HgCdTe2 (space group F-43m) | PBEsol (remark: doubtful: it includes the strain energy of another functional's geometry) | relative energy vs. P-4m2 ordering -1.098 meV/atom
TiSiC2 (space group P3m1) | HSE06 | calculated energy band gap 1.73 eV
PbFCl-type BiOBr | RPBE+D3 | calculated energy band gap 2.20 eV; vs observed: band gap = 2.75 eV (indirect)
hafnium titanium vanadium oxide Hf2TiVO8 (space group Cm, #8) | PBEsol (remark: doubtful) | electron band mass 2.41 m_0
fluorite-type MgF2 | PBE+D4 (remark: doubtful: the cell isn't fully relaxed) | mean atomic volume 10.4 Å³ per atom; vs observed: MgF2 (P42/mnm): volume = 10.87 Å³/atom (diffraction)
ordered Ga0.5Al0.5As (space group Cm, #8), uniaxial [100] strain of +0.8% | PW91 | directional harmonic mean hole mass ⟨1/mh*⟩⁻¹ 0.157 m_0
TaNbCN (space group R3m), +2% biaxial strain in the (0001) plane | MACE-MPA-0 (machine-learned potential) | strain-induced change in total energy 10.46 meV/atom | mean biaxial stress (tension positive) 7.287 GPa
indium sulfide InS, sheet, biaxially strained in plane by -0.5% | PBE | directional harmonic mean hole mass ⟨1/mh*⟩⁻¹ 0.583 m_0
yttrium scandium tantalum oxide YScTa2O8 (space group Cm, #8) | PBEsol | mean atomic volume 12.9 Å³ per atom
ordered AlP0.25As0.5Sb0.25 (space group Pmm2, #25), uniaxial [001] strain of -1% | PBEsol | calculated energy band gap 0.84 eV
ordered Zr0.25Ti0.75O2 (space group C222, #21), strained +3.6% in shear between [100] and [010] | GFN1-xTB (tight binding) (remark: doubtful: the cells may differ in a second way, such as a distortion that only some of them made, so their differences needn't come from the stated change) | electron band mass 1.62 m_0
NbTiSi2 (space group Cmmm) | PBE (remark: doubtful) | mean carrier speed at the Fermi energy 4.080 10⁵ m/s
CoNi3GeSi3 (space group Pm, #6), strained +2.25% in shear between [100] and [010] | PBEsol | density of electronic states g(E) within roughly 0.2 eV on either side of the Fermi level 0.278 states/eV per atom | strain-induced change in total energy 2.724 meV/atom | shear stress σs 3.222 GPa
ScAlP2 (space group R3m) | PET-OMat-S (machine-learned potential) (remark: without LO-TO splitting) | maximum zone-center phonon frequency (no LO-TO splitting) 381 cm-1
L11 PtCu (space group R-3m), at 6 GPa | PBEsol | mean atomic volume 13.1 Å³ per atom
lead strontium hafnium oxide PbSrHf2O6 (space group P4/mmm, #123), same cell size and shape as BaSrHf2O6 | PBEsol | mean NN distance 2.229 Å | mean distance between the lead site and the 12 closest atoms 2.927 Å